Benchmark for C8H7N3O3S (P-1)

Volume: measured: 11.04 Å³/atom (293 K, diffraction); 10.71 Å³/atom (295 K, diffraction) | calculated: r2SCAN+rVV10 9.83 Å³/atom